Calculated properties

Compound & Space group & System & lab value & Method & Result \\
\hline
ScBiFe$_2$O$_6$ & R3, No. 146 & spins ferromagnetic & - & rVV10+U & largest atomic spin magnetic moment 4.286 μ_B \\
CuZrF6 & I4/m & - & - & HLE17 & largest atomic spin magnetic moment 0.787 μ_B \\
Ge$_2$MnSe$_4$ & C2/m, No. 12 & spins up-up-down & - & rev-vdW-DF2 & largest atomic spin magnetic moment 3.113 μ_B; DOS near E$_F$ (about ±0.4 eV) 0.413 states/eV per atom; spin polarization near E$_F$ -13.78 % \\
MnIr$_3$Al$_2$ & P$\bar{3}$m1, No. 164 & spins parallel & - & N12 & largest atomic spin magnetic moment 3.287 μ_B \\
MoBiF$_6$ & R$\bar{3}$, No. 148 & - & - & r2SCAN50 & largest atomic spin magnetic moment 2.663 μ_B; median optical transition energy 14.80 eV \\
double perovskite Ba$_2$LuRuO$_6$ & - & started as Fm-3m & ordered moment = 2.43 μB (for Ru, with the magnetic form factor of Zr⁺, at 5 K, by neutron diffraction, on a powder) & HSE12 & largest atomic spin magnetic moment 2.194 μ_B \\
VGaF$_3$ & Pm$\bar{3}$m, No. 221 & - & - & MS1 & largest atomic spin magnetic moment 2.665 μ_B \\
Pr$_2$O$_2$S & P$\bar{3}$m1, No. 164 & - & - & r²SCAN & largest atomic spin magnetic moment 1.848 μ_B \\